{"formula": "Ag1 C1 N1 S1", "sg": "Pnnm, orthorhombic", "xc": "MACE-MPA-0 (machine-learned potential)", "remark": "without LO-TO splitting", "highest-frequency Γ mode without LO–TO splitting [cm^-1]": 2146, "experiment": "Ag1 C1 N1 S1 (C2/c): highest zone-centre phonon 2150 cm⁻¹ (powder, Raman)"}